| compound | space group | system | experimental value | method | remark | result |
|---|---|---|---|---|---|---|
| ScNiC2 | Amm2 | - | - | SG4 | - | near-Fermi-level density of states (DOS, window half-width ≈ 0.2 eV) 0.360 states/eV per atom; Fermi velocity averaged over the Fermi surface 3.043 10⁵ m/s |
| ordered Al0.5Sc0.5N | C2/m, #12 | under biaxial strain of +1.5% in the (100) plane | - | r²SCAN | - | energy difference ΔE with respect to the unstrained lattice 7.656 meV/atom; average in-plane stress (σxx + σyy)/2 (tensile > 0) 7.998 GPa |
| FeNbO4 | Cmmm | - | FeNbO4 (alloy, Pbcn): band gap 2.08 eV (photoelectrochemical spectral response) | HSE | not the ground state | calculated VBM–CBM gap 2.45 eV |
| CdHgSTe | R3m | -3.6% biaxial strain in the (10-10) plane | - | MACE-MPA-0 (machine-learned potential) | - | energy difference ΔE with respect to the unstrained lattice 15.72 meV/atom; average in-plane stress (σxx + σyy)/2 (tensile > 0) -2.163 GPa |
| TaTiCo6 | P4/mmm | - | - | DFT-LDA | - | calculated VBM–CBM gap 0.00 eV |
| Pd6Ge2Si | P-62m, #189 | fixed Ni6Ge2Si cell | - | HSE | - | near-Fermi-level density of states (DOS, window half-width ≈ 0.2 eV) 0.161 states/eV per atom |
| Ti2Se | P63/mmc, #194 | - | Ti2Se (Pnnm): volume 16.46 Å³/atom (diffraction) | r²SCAN | - | atomic volume 17.5 Å³ per atom |
| BaCdO2 | P3121, #152 | - | - | PBEsol0+SOC | - | calculated VBM–CBM gap 3.72 eV |
| Sc3CoAl3Ge2 | P-62m | - | - | MACE-MPA-0 (machine-learned potential) | - | minimum optical phonon frequency ω_min at the Γ point (imaginary modes negative) 139.3 cm⁻¹ |
| MgCd3S3Se | P3m1 | +2.4% biaxial strain in the (0001) plane | - | AM05 | - | energy difference ΔE with respect to the unstrained lattice 7.881 meV/atom; average in-plane stress (σxx + σyy)/2 (tensile > 0) 2.075 GPa |
| Na2HfAs2 | P-3m1, #164 | - | - | GGA-PBEsol | - | near-Fermi-level density of states (DOS, window half-width ≈ 0.2 eV) 0.127 states/eV per atom |
| Ca2HfSnO6 | C2/m, #12 | - | - | r2SCAN+rVV10 | - | formation enthalpy -3.12 eV per atom |
| ordered In0.125Ga0.875Se0.75S0.25 | P3m1, #156 | uniaxially strained by -2% along [11-20] | - | rVV10 | without LO-TO splitting | highest-frequency Γ mode without LO–TO splitting 308 cm⁻¹ |
| Cs2Ca2SbBi | P4mm, #99 | - | - | HSE | - | calculated VBM–CBM gap 1.88 eV |
| Ca2Sn3O8 | C2/m, #12 | uniaxially strained by -2% along [010] | - | HSE | - | calculated VBM–CBM gap 4.40 eV |
| ordered Hf0.5Zr0.5S0.5SeTe0.5 | P1, #1 | - | - | vdW-DF3-opt2 | - | atomic volume 25.9 Å³ per atom |
| ordered Cs0.5Rb0.5HgBi | P4mm, #99 | - | - | optB88-vdW | doubtful: it includes the strain energy of another functional's geometry | formation enthalpy -0.29 eV per atom |
| Ag6Zn | C2/m, #12 | - | - | HSE | - | formation enthalpy -0.02 eV per atom |
| AgCuZn2 | Pmmn, #59 | - | - | r²SCAN | - | ρ(300 K) 6.4 μΩ cm |
| SiSe2 (silicon diselenide) | Ibam, #72 | - | - | HISS | - | minimum optical phonon frequency ω_min at the Γ point (imaginary modes negative) -31.96 cm⁻¹ |
| Al3PAsSb | Cm, #8 | - | - | GGA-PBEsol | doubtful | harmonic mean of the directional hole effective masses 0.402 m0 |
| MgZn2O3 | I4/mmm, #139 | at 3 GPa | MgZn2O3 (alloy, P63mc): band gap 3.99 eV (film, optical transmission) | HSE | - | calculated VBM–CBM gap 3.48 eV |
| Cs2LiGaCl6 | Fm-3m, #225 | at 1 GPa | - | GGA-PBEsol | - | low-frequency dielectric constant 13.6 |
| Sc2SrSnO6 | R3, #146 | - | - | HSE06+BSE | - | EB of the lowest-lying direct exciton 0.585 eV; n(589 nm) with excitonic effects 2.085 |